DFT results

BaTe2O6 (space group Cmcm)
functional: r²SCAN
magnetic moment per atom: 0.0 μB/atom

Sc2ZrAs2Se2 (space group R3m)
functional: r²SCAN+rVV10
volume: 23 A^3/atom

LiFe2MoO6 (space group R3)
functional: r²SCAN
magnetic moment per atom: 0.0 μB/atom

Lu2NiMnO6 (space group R3)
functional: r²SCAN+U
highest magnetic moment on any atom: 2.73 Bohr magnetons
J_s: 0.53 T
min(E_non-FM) − E_FM: 10 meV per magnetic atom
observed: Lu2NiMnO6 (P21/c): saturation moment per atom = 0.52 μB (2.5 K, magnetometry)

KReCl6 (space group C2/c)
functional: r²SCAN
mass density: 3.49 g/cc
energy relative to competing phases: 0 meV per atom
cohesion energy: 3.23 eV/atom
total DOS at the Fermi energy: 0.47 per eV per atom

YMnB4 (space group Pbam)
functional: r²SCAN
volume: 10 A^3/atom

Th4Pa3Re3 (space group P63mc)
functional: r²SCAN
magnetic moment per atom: 0.0 μB/atom

Rb2NiP2 (space group Ibam)
functional: r²SCAN
magnetic moment per atom: 0.0 μB/atom

Na4AsI (space group I41/amd)
functional: r²SCAN+rVV10
E_f: -0.8 eV/atom

CaHg2F6 (space group P-62m)
functional: r²SCAN+rVV10
E_f: -2.5 eV/atom

PrFe2B6 (space group Pmma)
functional: GGA-PBE
remark: 4f moments left out
highest magnetic moment on any atom: 1.18 Bohr magnetons
J_s: 0.00 T
modulus of the electron spin polarization P(E_F): 0.0 %
min(E_non-FM) − E_FM: -27 meV per magnetic atom

LiRuO3 (space group R3c)
functional: r²SCAN
largest altermagnetic splitting between spin-up and spin-down bands: 0.27 eV
mean altermagnetic spin-splitting energy ⟨ΔE⟩: 0.059 eV
energy of the lowest non-altermagnetic order relative to the lowest altermagnetic order: 58.5 meV per magnetic atom